Calculated properties

Within DFT-LDA, orthorhombic K2PdS2 (space group Pbam) (remark: doubtful: it includes the strain energy of another functional's geometry) is found to have an E_form of -1.00 eV atom⁻¹.

Within HSE06 hybrid DFT, orthorhombic PbGeSi3 (space group Imm2) (remark: doubtful: it includes the strain energy of another functional's geometry) is found to have an E_form of 0.23 eV atom⁻¹.

orthorhombic Zr2TiPd3GeSi2 (space group Imm2) was studied in r2SCAN meta-GGA, where its E_form equals -0.79 eV atom⁻¹.

tetragonal Zr8Ga2BC (space group P422) was studied in LAK (remark: doubtful: it includes the strain energy of another functional's geometry), where its E_form equals -0.34 eV atom⁻¹.

Within BEEF-vdW, tetragonal Mo5Ir4Rh (space group P4/mmm) (remark: doubtful: it includes the strain energy of another functional's geometry) is found to have an E_form of -0.26 eV atom⁻¹.

monoclinic Ca2Mn2P2N (space group C2/m) was studied in DFT (PBEsol), where its E_form equals -1.02 eV atom⁻¹.

Within OFR2, Ba2SrCa (space group F-43m) (remark: doubtful: it includes the strain energy of another functional's geometry) is found to have an E_form of 0.02 eV atom⁻¹.

Experimentally, MgPt3 (Pm-3m) has a formation enthalpy of -178 kJ/mol (at 298 K, by solution calorimetry). MgPt3 (space group Cmmm) was studied in PET-OMat-S (machine-learned potential), where its E_form equals -0.54 eV atom⁻¹.

A15 Mo3Pt was studied in SevenNet-0 (machine-learned potential), where its E_form equals -0.23 eV atom⁻¹.

orthorhombic WIr2Al8 (space group Immm) was studied in TM (remark: doubtful: it includes the strain energy of another functional's geometry), where its E_form equals -0.47 eV atom⁻¹.

monoclinic TiSiGe (space group P2/c) was studied in DFT-LDA (remark: doubtful: it includes the strain energy of another functional's geometry), where its E_form equals -0.57 eV atom⁻¹.

LaAu4AgGa2 (space group R-3m) was studied in HSE06 hybrid DFT (remark: doubtful: it includes the strain energy of another functional's geometry), where its E_form equals -0.40 eV atom⁻¹.

As measured, NiTi (CsCl type, Pm-3m) has a formation enthalpy of -15.9 kcal/mol (298 K). Within DFT (PBEsol), NiTi (space group Pnma) is found to have an E_form of -0.42 eV atom⁻¹.

Within DFT (PBEsol), monoclinic Fe2P2O7 (space group P21/c) is found to have an E_form of -1.78 eV atom⁻¹.

Within DFT (PBEsol), cubic IrRhZnAl (space group F-43m) is found to have an E_form of -0.69 eV atom⁻¹.

When Mg3La (Fm-3m) is measured, the formation enthalpy is -53.6 kJ/mol, or -0.139 eV/atom. Within PET-OMat-S (machine-learned potential), hexagonal Mg3La (space group P63/mmc) is found to have an E_form of -0.09 eV atom⁻¹.